Calculated properties

Formula, Symmetry, System, Theory, Remark, Result, experiment
HgIn2S4, No. 227, geometry: r2SCAN, "G0W0 from r2SCAN, plus r2SCAN's shift by spin-orbit coupling", -, theoretical lowest direct bandgap 1.71 eV, smallest direct gap = 1.75 eV (optical reflection)
In3Lu5, No. 193, -, optB88-vdW, -, heat of formation -0.33 eV atom⁻¹, -
EuF2, Fm-3m, -, vdW-DF-cx, -, ν_TO(Γ) 174 cm⁻¹, "zone-centre TO phonon = 194 cm⁻¹ (fluorite, infrared-active F1u mode)"
InRbS2, No. 15, -, optB86b-vdW, -, V/N 29.6 Å³ per atom, volume = 29.33 Å³/atom (diffraction)
rock-salt MgO, -, -, BLYP, -, second-order elastic constant C33 251 GPa; second-order elastic constant C44 144 GPa; second-order elastic constant C66 144 GPa, "C44 = 156 GPa (periclase, single crystal)"
MnV2O4, Fd-3m, -, vdW-DF2, -, heat of formation -2.38 eV atom⁻¹, -
rutile MnF2, P42/mnm, -, r2SCANh, -, a 4.862 Å; length of lattice vector c 3.293 Å, a = 4.873 Å (rutile)
In4Te3, No. 58, -, revTPSS, -, a 12.721 Å; unit-cell parameter b 15.323 Å; length of lattice vector c 4.509 Å, "a = 12.756, b = 15.63, c = 4.441 Å (diffraction, on the paper's own axes)"
Fe2GeO4, No. 227, -, revTPSS, -, V/N 10.6 Å³ per atom, volume = 10.63 Å³/atom (diffraction)
Al20LaV2, No. 227, -, vdW-DF3-opt2, -, total magnetic moment per atom 0.00 μB/atom, -
orthorhombic Ag2O4S, -, -, B3LYP, -, a 5.900 Å; unit-cell parameter b 11.329 Å; length of lattice vector c 12.430 Å, "a = 5.82 Å (oF56, on the paper's own axes)"
A15 AuNb3, -, -, OFR2, -, total magnetic moment per atom 0.00 μB/atom, -
spinel Ga2O4Zn, No. 227, -, "r2SCAN, harmonic", -, highest Γ phonon frequency (with NAC) 709 cm⁻¹, -
HoO4P, No. 141, -, r2SCAN0, -, heat of formation -3.40 eV atom⁻¹, "formation enthalpy = -1972 kJ/mol (powder, 298.15 K, oxide-melt solution calorimetry)"
BaO12Sm2Ti4, No. 6, -, HSE06+D3, -, V/N 11.8 Å³ per atom, -
CrO6Sc3, No. 148, -, HSE06+D3, in its own antiferromagnetic order, total magnetic moment per atom 0.00 μB/atom, -
K, Im-3m, -, r2SCAN+D4, -, bulk modulus K 4 GPa, bulk modulus = 3.1 GPa (293 K)
Ba2ClCsS4Sn, No. 14, -, MS2, -, a 10.034 Å; unit-cell parameter b 8.906 Å; length of lattice vector c 12.662 Å; lattice angle β 90.95 deg, -
monazite-type CeO4P, -, -, LDA, -, V/N 11.9 Å³ per atom, volume = 12.50 Å³/atom (diffraction)
AlSb, No. 216, -, HSE06+D3, -, second-order elastic constant C33 92.5 GPa; second-order elastic constant C44 43.5 GPa; second-order elastic constant C66 43.5 GPa, C44 = 41.6 GPa (300 K)
CMo2, No. 60, -, OFR2, -, heat of formation -0.17 eV atom⁻¹, "formation enthalpy = -52.3 kJ/mol (orthorhombic, 298 K)"
BiISe, No. 62, -, PBE+D3, -, theoretical energy band gap 1.46 eV, optical gap = 1.28 eV (optical absorption)
zinc-blende CdTe, -, -, RPBE, -, highest Γ phonon frequency (with NAC) 147 cm⁻¹; Γ-point LO phonon wavenumber 147 cm⁻¹, zone-centre LO phonon = 169 cm⁻¹ (zincblende)
Hf5Sn3, No. 193, -, B3LYP, -, a 8.490 Å; length of lattice vector c 5.766 Å, "a = 8.333, c = 5.694 Å (X-ray powder diffraction)"